Formula; Symmetry; Case; Theory; Remark; V/N [A^3/atom]; expt.
Nb-Ru-Ir compound NbRuIr; P63/mmc; -; DFT-r2SCAN; -; 15.3; -
hafnium tin oxide HfSn3O8; C2/m; -; PET-OMAD-S (machine-learned potential); -; 12.2; -
La-Mo compound LaMo5; P4/mmm; -; DFT-PBEsol; -; 17.6; -
Ti-V-Ru compound Ti2V2Ru; R-3m; -; r2SCAN+rVV10; -; 14.3; -
Na4AgF4Br; Cm; -; DFT-PBEsol; -; 16.0; -
H3SBr; R3m; ε_[1-100] = -1.5%, uniaxial; r2SCAN+D3(BJ); doubtful: it relaxed to a cell whose proportions differ from the given one's by over 8%; 15.0; -
MnAu2; Immm; -; OFR2; -; 16.2; -
Hf-Co-Cu-Al compound HfCoCuAl; Pmm2; -; DFT-r2SCAN; -; 14.3; -
gallium aluminum phosphide Ga2AlP3; Pmm2; -; DFT-PBEsol; -; 20.2; -
AgCuZnSiTe4; I-4; -; HSE03+SOC; -; 28.6; -
AlP; P42/mnm; -; sX-LDA; -; 20.9; -
Rh-Ni-Ir-Al compound Rh4NiIrAl6; I4/mmm; -; DFT-PBEsol; -; 13.0; -
RbSrCO3F; P-6m2; -; r2SCAN+D3(BJ); -; 16.4; volume 16.65 Å³/atom (293 K, diffraction)
hafnium aluminum silicide HfAlSi; Fdd2; -; r2SCAN+SOC; -; 17.2; -
TaCuAl; P4/nmm; -; DFT-r2SCAN; -; 15.3; -
Ag-Cu compound AgCu5; P4/mmm; external pressure of 10 GPa; rev-vdW-DF2; -; 11.9; -
Zr-Co-Ir-In compound Zr2CoIr3In2; C222; -; DFT-HSE06; -; 16.6; -
MoTiSiGe3; C2; -; DFT-r2SCAN; -; 15.1; -
In2Al3P2Sb3; R3m; -; mBEEF; -; 27.7; -
CdZn3Se3Te; P3m1; ε_[11-20] = -0.75%, uniaxial; Stillinger-Weber (force field); -; 25.2; -
Mn-Ru-Bi compound MnRu2Bi; Fm-3m; -; DFT (LDA); -; 15.2; -
caesium nitrite; Cm; -; DFT (LDA); -; 21.0; -
MgBe2ZnS4; P-42m; +1% biaxial strain in the (001) plane; SevenNet-0 (machine-learned potential); -; 18.1; -
Gd3RbNa2S6; C2/m; -; SevenNet-l3i5 (machine-learned potential); -; 25.6; -